HSE06 predicts that Sc2InAlN4 (Pm) (-1% uniaxial strain along [010]) has a computed smallest direct gap of 3.174 eV.
WC gives MgZn4Se4Te (Imm2) a computed smallest direct gap of 1.180 eV.
GW (G0W0 from HSE06) predicts that Cu2In2SO3 (Cm) has a computed smallest direct gap of 2.124 eV.
HSE06 gives orthorhombic germanium(II) sulfide (Pnma) (+1.5% shear, axes [010] and [100]) a computed smallest direct gap of 1.752 eV. Experimentally, unstrained GeS (Pnma) has a smallest direct gap of 1.59 eV (single crystal, 295 K, photoreflectance).
HSE06+D3(BJ) gives Sn2PtS4Se2 (P3m1) a computed smallest direct gap of 1.992 eV, a hole mass (harmonic mean over directions) of 0.957 m_e, a shear modulus (Hill average) of 30.09 GPa, a Young's modulus (Hill average) of 74.76 GPa, an elastic constant C11 of 161.3 GPa and an elastic constant C12 of 46.25 GPa.
WC predicts that rock-salt BaO (Fm-3m) has a computed smallest direct gap of 1.830 eV. Experimentally, BaO (Fm-3m) has a smallest direct gap of 3.98 eV (NaCl type, single crystal, 2 K, direct gap at X point).
HSE06 gives wurtzite beryllium telluride (under 4 GPa) a computed smallest direct gap of 3.713 eV. As measured, BeTe (zinc blende, F-43m) at ambient pressure has a smallest direct gap of 4.1 eV (300 K, optical reflection).
r²SCAN0 predicts that strontium scandate (P2_1/m) has a computed smallest direct gap of 6.942 eV.
HSE06 predicts that NaAgSe (Cmme) (at the lattice parameters of NaAgS) has a computed smallest direct gap of 3.171 eV.
r2SCAN gives BaNb2O6 (C2/m) (-1.6% uniaxial strain along [001]) a computed smallest direct gap of 4.015 eV. As measured, unstrained BaNb2O6 (C2221) has a band gap of 3.77 eV (powder, diffuse reflectance).
N12 gives silver tantalate (R-3c) a computed smallest direct gap of 2.160 eV.
r²SCAN50+SOC predicts that La2Pd2O5 (P42/m) (+3% shear strain between [001] and [110]) has a computed smallest direct gap of 6.660 eV.
HSE06 gives MgCdGe2P4 (I-4) (on the lattice of MgCdSi2P4) a computed smallest direct gap of 1.989 eV.
HSE06 predicts that AgHg2BS4 (I-4) has a computed smallest direct gap of 1.311 eV.
DD-r²SCANH predicts that cubic zinc dioxide (-4.5% equibiaxial strain in (001), other strain components zero) has a computed smallest direct gap of 6.106 eV.
DD-RSH-CAM gives 8H-zinc(II) sulfide (P6_3mc) (+1.6% (11-20) biaxial strain) a computed smallest direct gap of 3.855 eV. When unstrained ZnS (8H, P63mc) is measured, the band gap is 3.83 eV.
r²SCANh predicts that CaMgSe2 (R3m) has a computed smallest direct gap of 3.627 eV.
DD-r²SCANH gives Li2TlPBr6 (R-3) a computed smallest direct gap of 3.700 eV.
HSE06+D3(BJ) predicts that InSb3Se2Te4 (R3m) (on the lattice of BiSb3Se2Te4) has a computed smallest direct gap of 0.530 eV.
r2SCAN predicts that beta-sodium azide has a computed smallest direct gap of 4.871 eV.
evGW0@r²SCAN predicts that KLiMgSe2 (I-4m2) has a computed smallest direct gap of 4.640 eV.
HISS+SOC gives CsMgAgS2 (Cmme) (+3% biaxial strain in the (010) plane, other dimensions held) a computed smallest direct gap of 3.800 eV, an energy relative to the unstrained cell of 8.002 meV/atom and a mean in-plane stress, positive in tension of 1.423 GPa.
PBEsol+U gives MgAs2O6 (C2/m) (on the lattice of MgV2O6) a computed smallest direct gap of 1.993 eV.
v2-sregTM predicts that luzonite-type Ga3AlAs4 has a computed smallest direct gap of 1.231 eV. In the lab, Ga0.75Al0.25As (alloy, F-43m) shows a band gap of 1.81 eV (film, 300 K, direct, reflectivity).